| Compound | Symmetry | Functional | Remark | E$_{form}$ [eV per atom] | experimental value |
|---|---|---|---|---|---|
| VCrGaC | P-3m1 | r2SCAN | - | -0.3 | - |
| rhombohedral H$_{6}$MnO$_{3}$F$_{3}$ | R3m | r2SCAN | doubtful: it includes the strain energy of another functional's geometry | -1.6 | - |
| orthorhombic Mo$_{3}$Rh$_{4}$Ni | Cmm2 | vdW-DF-cx | doubtful: it includes the strain energy of another functional's geometry | -0.1 | - |
| kesterite-type copper zinc tin selenide | - | SG4 | - | -0.3 | formation enthalpy -392 kJ/mol (calorimetry of direct synthesis from the elements) |
| RbKSe5 | Cm | PBEsol | - | -0.6 | - |
| orthorhombic In$_{4}$GaB$_{2}$As$_{7}$ | Imm2 | r²SCAN+rVV10 | doubtful: it includes the strain energy of another functional's geometry | -0.1 | - |
| Zr3S5Se | R3 | rev-vdW-DF2 | - | -1.7 | - |
| rhombohedral PbGe$_{4}$ | R$\bar{3}$m | PBEsol | - | 0.1 | - |